First-principles data

Co2B (space group I4/mcm), -0.8% biaxial strain in the (001) plane by DFT-r2SCAN → calculated band gap 0.00 eV [observed: unstrained Co2B (I4/mcm): band gap 0 eV (a metal, no gap)]
Ta3WCN3 (space group Pm) by DFT-HSE06 → calculated band gap 0.00 eV
Sn2H3Br (space group Cmcm) by DFT-HSE06 → calculated band gap 1.09 eV
ordered Sc0.25In0.5Al0.25N (space group I-4) by M06-HF → calculated band gap 8.90 eV
ordered Mg0.75Hg0.25Te (space group P-43m) by DFT-HSE06 → calculated band gap 1.96 eV
Ba6S5Te (space group C2/m) by SCAN → calculated band gap 2.32 eV
Hg2AsI2 (space group P-1), on the lattice of Hg2SbI2 by HSE06+D3(BJ) → calculated band gap 2.40 eV
Co2IrNb (space group P4/mmm), +0.8% (110) biaxial strain by HSEsol → calculated band gap 0.00 eV
palladium dioxide (PdO2) (space group R-3m) by HSE06+D3 → calculated band gap 2.73 eV
rhombohedral LaAlO3 (space group R-3c), +2.4% uniaxial strain along [1-100] by r2SCAN50+SOC → calculated band gap 8.14 eV [observed: unstrained LaAlO3 (rhombohedral perovskite, R-3c): band gap 5.5 eV (single crystal, 300 K, VUV optical absorption)]
chromium(II) oxide (CrO) (space group P42/mmc) by WC (remark: not the ground state) → calculated band gap 0.00 eV
CuPd5As (space group P4/mmm) by DFT-HSE06 → calculated band gap 0.00 eV
gallium tantalate (GaTaO4) (space group F-43m), same cell size and shape as GaVO4 by r2SCANh+SOC → calculated band gap 6.45 eV [observed: unstrained GaTaO4 (P2/c): band gap 4.61 eV (powder, diffuse reflectance)]
Lu3LaO4F4 (space group Imm2) by DFT-HSE06 → calculated band gap 4.09 eV
Sn7S5Se2 (space group R-3m), same cell size and shape as Pb7S5Se2 by DFT-HSE06 → calculated band gap 0.00 eV
Al2ZnGeO6 (space group R3) by DFT-HSE06 → calculated band gap 5.55 eV
BaMg5P4 (space group P-3m1) by optB88-vdW → calculated band gap 0.98 eV
beta-HgS (space group F-43m) by DFT-HSE06 → calculated band gap 0.38 eV [observed: HgS (F-43m): optical gap 0.54 eV (film, absorption edge from transmission and reflection)]
Bi2Zn2Ca (space group C2/m) by DFT-HSE06 → calculated band gap 0.00 eV
Rb2InSbTe4 (space group P2/m) by DSH → calculated band gap 1.03 eV
Cu2HgSiS4 (space group I-42m) by DFT-PBEsol → calculated band gap 0.50 eV
SnPt2Rh (space group P4/mmm) by MVS → calculated band gap 0.00 eV
Ga4NAs3 (space group Pmm2), same cell size and shape as Ga4NP3 by DFT-PBEsol → calculated band gap 0.00 eV
TaAg3S3Se (space group R3m) by rMS-RPBEl → calculated band gap 1.94 eV